First-principles data

formula  symmetry  lab value  theory  remark  E_form [eV atom⁻¹]
Cr2CdS4 thiospinel  -  -  r2SCAN+D4  -  -1.0
KV2O4(IO3)3  Ima2  -  BLYP  -  -1.2
Au2Er  I4/mmm, #139  -  vdW-DF3-opt2  -  -0.9
demicheleite-(Br) (BiSBr)  Pnma  formation enthalpy -168 kJ/mol (give or take 0.02, at 298 K, from decomposition pressures)  RPBE  it relaxed far from the starting structure  -0.5
CdTe  -  formation enthalpy -22.1 kcal/mol (zincblende)  PBE  -  -0.5
paramelaconite (Cu4O3)  -  -  MS2  -  -0.5
Al3Sc2Y3O12 garnet  -  -  r2SCAN  -  -3.7
chalcopyrite InLiTe2  -  -  rev-vdW-DF2  -  -0.6
Ce2O3  P-3m1  formation enthalpy -1796.2 kJ/mol, or -3.7233 eV/atom (298 K)  r2SCAN+rVV10  -  -3.7
Zr3Al  Pm-3m  -  r2SCAN+rVV10  -  -0.3
Ba2B6O13H4  P21, #4  -  HSEsol  -  -2.4
pyrite-type RhSe2  Pa-3, #205  -  optB86b-vdW  -  -0.4
orthorhombic VCuLiO4  -  -  r2SCAN+D4  -  -2.1
magnetite (Fe3O4)  Fd-3m  formation enthalpy -1118 kJ/mol (magnetite, 298 K)  optB88-vdW  -  -1.5
1T-FeI2  -  formation enthalpy -113 kJ/mol (298 K)  revTPSS  -  -0.1
InTiPd2  Fm-3m, #225  -  BEEF-vdW, with its ensemble's spread  -  -0.5
PbTl4Te3  I4/mcm, #140  -  rVV10  -  -0.3
α-Cs3Sb2Cl9  P321, #150  -  PBEsol  -  -1.5
CeVO4  I41/amd  -  HSE06  -  -3.2
CoPt3  Pm-3m  -  revPBE  -  -0.1
rhombohedral KIO3  -  KIO3 (P1): formation enthalpy -508.4 kJ/mol (298 K)  r2SCAN+rVV10  -  -1.0
rock-salt SrTe  Fm-3m  -  PBEsol  -  -1.7
LiBO2  P21/c, #14  formation enthalpy -1019.2 kJ/mol (monoclinic, 298 K)  RPBE  -  -2.3
γ-Ge3N4  Fd-3m  Ge3N4 (phase not stated): formation enthalpy -15.7 kcal/mol (298 K)  r2SCANh  -  -0.1